CdAlAsTe (space group R3m), on the lattice of CdAlSbTe | SevenNet-l3i5 (machine-learned potential) | shear modulus (VRH average) 16.69 GPa | isotropic Young's modulus in the Voigt–Reuss–Hill (VRH) scheme 40.34 GPa | elastic modulus C11 46.56 GPa | elastic modulus C12 12.74 GPa | elastic modulus C13 8.37 GPa | elastic modulus C33 55.81 GPa
GaSH (space group Amm2) | HSE06+D3 | calculated lowest direct band-gap energy E_dir 4.098 eV
fcc nickel, uniaxial strain ε = +0.75% along [111] | vdW-DF-cx | average DOS within approximately ±0.2 eV of the Fermi level 1.707 states/eV per atom | mean magnitude of the group velocity on the Fermi surface 2.803 10⁵ m/s | electron spin polarization in an energy window around E_F -80.05 % | maximum local spin moment 0.622 μ_B | strain energy 0.882 meV per atom | uniaxial normal stress (compression negative) 3.008 GPa [experiment: unstrained Ni (Fm-3m): ordered moment = 0.62 μB (for Ni, neutron scattering)]
Co3Pd (space group P63/mmc), 120° magnetic order | DFT-HSE06 | maximum local spin moment 2.154 μ_B
MgIn2 (space group I4/mmm), +4.5% uniaxial strain along [110] | DFT-PBEsol | lattice constant a 3.318 Å | lattice constant c 12.97 Å | crystallographic density D_x 5.925 g/cm³ | average nearest-neighbor distance 3.092 Å | shortest center-to-vertex distance in the In coordination polyhedron 3.092 Å | longest In bond length in the first coordination shell 3.318 Å
TiWRu3Co2Ni (space group I212121) | DFT-r2SCAN | lattice constant a 5.250 Å | b lattice parameter 5.251 Å | lattice constant c 14.81 Å | crystallographic density D_x 11.57 g/cm³ | average nearest-neighbor distance 2.566 Å | shortest center-to-vertex distance in the Ru coordination polyhedron 2.572 Å
Ce2HfO6 (space group P-3m1), -3% uniaxial strain along [0001], other dimensions held | LAK | hole effective mass (harmonic mean over directions) 1.812 mₑ | strain energy 11.90 meV per atom | uniaxial normal stress (compression negative) -9.336 GPa
PtPd2C2 (space group C2), -4.5% (010) biaxial strain | MS-B86bl | average DOS within approximately ±0.2 eV of the Fermi level 0.392 states/eV per atom
NiAs-type vanadium monosulfide | DFT-HSE06 | average volume per atom 13 Å3/atom [experiment: volume = 14.21 Å³/atom (diffraction)]
Zn2CuP2O8 (space group P-1), -3.6% (100) biaxial strain, out-of-plane dimension fixed | DFT-HSE06 | calculated bandgap energy 3.9 eV
SiSSe (space group P21/c) | r2SCAN+D3(BJ) | median energy of optical excitations 6.854 eV
NaCu7O4 (space group C2/m) | DFT-PBEsol | m_e* 1.85 mₑ
Mo2O2ICl7 (space group P1), 2 GPa | r2SCAN+rVV10 (remark: doubtful) | hole effective mass (harmonic mean over directions) 2.845 mₑ
wurtzite BeSe (space group P63mc) | SCAN | hole effective mass (harmonic mean over directions) 0.456 mₑ
PbSn3Pd2 (space group Pn-3m) | LDA (VWN) (remark: doubtful) | average DOS within approximately ±0.4 eV of the Fermi level 0.402 states/eV per atom
La4GeAsTe2 (space group P2/m) | DFT-HSE06 | bulk modulus B_0 61 GPa
NiPb2F6 (space group P-3m1) | PBEsol+U (remark: without LO-TO splitting) | highest phonon wavenumber at q = 0 (without LO–TO splitting) 488 1/cm
Pt2VMoSe8 (space group P2/m) | r2SCAN+rVV10 (remark: doubtful) | average DOS within approximately ±0.4 eV of the Fermi level 0.414 states/eV per atom | electron spin polarization in an energy window around E_F 51.07 %
LaIr2GaSi (space group I4mm) | DFT-r2SCAN | crystallographic density D_x 11.30 g/cm³ | average nearest-neighbor distance 2.576 Å | lattice constant a 4.201 Å | lattice constant c 10.34 Å | ⟨d_NN⟩ (Ga site, 5-fold coordination) 2.545 Å
Ag2CO3 (space group P21/m), +2% uniaxial strain along [001] | LAK | m_e* 0.69 mₑ
cobalt phosphoselenide (space group P21/c), 3 GPa | DFT-HSE06 | lattice constant a 5.711 Å | b lattice parameter 5.513 Å | lattice constant c 5.666 Å | crystallographic density D_x 6.503 g/cm³ | average nearest-neighbor distance 2.233 Å | shortest center-to-vertex distance in the P coordination polyhedron 2.202 Å [experiment: CoPSe (pyrite type, high-pressure modification, Pa-3): density = 6.29 g/cm³ (298 K, X-ray density)]
CuUGe (space group P-6m2) | optPBE-vdW | average volume per atom 20 Å3/atom
Pt2FeGe (space group Fm-3m) | DFT-r2SCAN | average DOS within approximately ±0.2 eV of the Fermi level 0.685 states/eV per atom | mean magnitude of the group velocity on the Fermi surface 4.951 10⁵ m/s | electron spin polarization in an energy window around E_F -27.63 % | maximum local spin moment 3.267 μ_B
LaBiIn2O6 (space group P-6m2) | DFT-PBEsol | average volume per atom 15 Å3/atom
CoGaF6 (space group R-3) | DFT-PBEsol | net magnetization 0.5 μB/atom
Sc2Cu2Al (space group P4/mbm) | DFT-PBEsol | average volume per atom 17 Å3/atom
In3Sc4N7 (space group I4mm) | vdW-DF-C09 (remark: doubtful: it includes the strain energy of another functional's geometry) | formation enthalpy -1.4 eV/atom
Cu3Y3SeS5 (space group P31m) | DFT-r2SCAN | average volume per atom 21 Å3/atom
Sn3SSeTe (space group C2/m), C2 order with 57% unlike pairs | AM05 (remark: doubtful: it includes the strain energy of another functional's geometry) | relative energy vs. Imm2 ordering -11.47 meV per atom
Hf3Ca4O10 (space group I4/mmm) | MACE-MPA-0 (machine-learned potential) | formation enthalpy -3.4 eV/atom
PuOs2Si2 (space group I4/mmm) | DFT-PBEsol | lattice constant a 4.081 Å | lattice constant c 9.840 Å | crystallographic density D_x 13.79 g/cm³ | average nearest-neighbor distance 2.535 Å
In2Al3As4Bi (space group I-4m2) | PET-MAD-S 1.6 (machine-learned potential) (remark: without LO-TO splitting) | highest phonon wavenumber at q = 0 (without LO–TO splitting) 361 1/cm